DFT results

Q: What does DD-RSH-CAM give for MoS2Se6W3 (space group P-6m2)?
A: The calculated largest energy gap near the Fermi level is 1.238 eV and the calculated E_LUMO − E_HOMO is 1.238 eV.

Q: What does hybrid DFT (HSE06) give for an O-for-F substitution (O_F) in α-aluminum trifluoride (space group R-3c) (1 in 24)?
A: The calculated largest energy gap near the Fermi level is 4.818 eV, the calculated E_LUMO − E_HOMO is 3.885 eV, the cell spin magnetic moment is 1 μ_B and the maximum spin magnetic moment on a single atom is 0.751 μ_B.
In experiments on undoped AlF3 (R-3c), the band gap is 11.0 eV (approximate value).

Q: What does hybrid DFT (HSE06) give for a neutral Br monovacancy (V_Br) (next to 1 Ca and 2 Pb) in a sheet of Br6Ca2Pb (27-atom cell)?
A: The calculated largest energy gap near the Fermi level is 2.329 eV, the calculated E_LUMO − E_HOMO is 1.070 eV, the cell spin magnetic moment is 1 μ_B and the maximum spin magnetic moment on a single atom is 0.186 μ_B.

Task: estimate the optB86b-vdW result for the neutral H interstitial (H_i) in ordered Ga0.25Al0.75N (space group I-42m) (40-atom cell).
Answer: calculated largest energy gap near the Fermi level 3.342 eV and calculated E_LUMO − E_HOMO 0.000 eV
In experiments on Ga0.25Al0.75N (alloy, wurtzite, P63mc), the band gap is 5.25 eV (film, 300 K, deep-UV photoluminescence).

Task: estimate the hybrid DFT (HSE06) result for La4MnOS6 (space group P6_3mc) (remark: not the ground state).
Answer: calculated largest energy gap near the Fermi level 3.069 eV, calculated E_LUMO − E_HOMO 3.069 eV and maximum spin magnetic moment on a single atom 4.509 μ_B

Q: What does HSEsol give for a neutral O self-interstitial (O_i) in GaIn2O6Sc (space group Cm) (30-atom cell)?
A: The calculated largest energy gap near the Fermi level is 3.591 eV and the calculated E_LUMO − E_HOMO is 3.591 eV.

Task: estimate the hybrid DFT (HSE06) result for I6LaNaTl2 (space group R3).
Answer: calculated largest energy gap near the Fermi level 4.052 eV and calculated E_LUMO − E_HOMO 4.052 eV

Q: What does mTASK give for a neutral La vacancy in La2TeH4 (space group R-3m) (49-atom cell)?
A: The calculated largest energy gap near the Fermi level is 3.250 eV and the calculated E_LUMO − E_HOMO is 0.000 eV.

Task: estimate the SG4 result for ordered GaP0.75As0.25 (space group Pm).
Answer: calculated largest energy gap near the Fermi level 1.287 eV and calculated E_LUMO − E_HOMO 1.287 eV
In the lab, GaP0.75As0.25 (alloy, F-43m) shows a band gap of 2.12 eV (300 K, indirect, single-crystal epitaxial film, optical measurement).

Q: What does hybrid DFT (HSE06) give for a Ti-for-Lu substitution (Ti_Lu) (site 3 of 4) in Lu4O9Sr3 (space group R3) (1 in 8)?
A: The calculated largest energy gap near the Fermi level is 2.792 eV, the calculated E_LUMO − E_HOMO is 2.221 eV, the cell spin magnetic moment is 1 μ_B and the maximum spin magnetic moment on a single atom is 0.756 μ_B.

Q: What does hybrid DFT (HSE06) give for a neutral Mg-on-Cd antisite (site 3 of 3) in Mg3Cd3S5Te (space group Cm) (36-atom cell)?
A: The calculated largest energy gap near the Fermi level is 2.165 eV and the calculated E_LUMO − E_HOMO is 2.165 eV.

Q: What does DFT (PBEsol) give for a neutral S vacancy (next to 3 Cd and 1 Mg) in MgCd6ZnS8 (space group P-42m) (32-atom cell)?
A: The calculated largest energy gap near the Fermi level is 1.667 eV and the calculated E_LUMO − E_HOMO is 1.667 eV.

Q: What does hybrid DFT (HSE06) give for a neutral Ba self-interstitial (Ba_i) in BaGa4O8Sr (space group P-31m) (42-atom cell)?
A: The calculated largest energy gap near the Fermi level is 4.016 eV and the calculated E_LUMO − E_HOMO is 0.000 eV.

Q: What does PBEsol+D3(BJ) give for AlGaIn2P4 (space group Pm)?
A: The calculated largest energy gap near the Fermi level is 1.274 eV and the calculated E_LUMO − E_HOMO is 1.274 eV.
In experiments on Al0.25Ga0.25In0.5P (alloy, F-43m), the band gap is 2.25 eV (disordered alloy, at direct-indirect crossover composition).

Q: What does revM11 give for a neutral O monovacancy (V_O) (site 5 of 5) in gamma-lead tetragermanate (28-atom cell)?
A: The calculated largest energy gap near the Fermi level is 8.525 eV and the calculated E_LUMO − E_HOMO is 8.525 eV.

Task: estimate the r2SCAN+rVV10 result for a N-for-S substitution (N_S) (site 3 of 4) in Cd4S4Se3Zn3 (space group R3m) (1 in 12).
Answer: calculated largest energy gap near the Fermi level 1.284 eV and calculated E_LUMO − E_HOMO 0.000 eV